Mg2CdZn2S5 (R3m) by r2SCAN => calculated smallest direct gap 2.497 eV
Mg3Rh2Ir (Cmmm) by PBEsol => bulk modulus 137 GPa
ordered Rb0.5K0.5NaSe0.5S0.5 (Imm2) by MACE-MPA-0 (machine-learned potential) => formation energy -1.1 eV per atom
aluminum monosulfide (R-3m) by vdW-DF2 => calculated band gap 1.7 eV
cadmium oxide (F-43m), under 9 GPa by SCAN => volume 15 Å³ per atom [measured: CdO (Fm-3m) at ambient pressure: volume 12.94 Å³/atom (diffraction)]
Ta2NbAsP2 (Cc) by r2SCAN+SOC => formation energy -0.9 eV per atom
ordered Sn0.5Ge0.5 (P-3m1), biaxial ε∥ = +0.8%, (0001) plane by SevenNet-0 (machine-learned potential) => volume 30 Å³ per atom
InAl2N3 (I-4m2), +3% uniaxial strain along [110] by r2SCAN => lowest optical phonon at the zone centre (negative if imaginary) 164.8 cm⁻¹, mean lattice thermal conductivity at 300 K 90.75 W/(m K), lattice thermal conductivity across the c axis at 300 K 109.8 W/(m K), mean lattice thermal conductivity at 300 K with a single isotope of each element 91.31 W/(m K)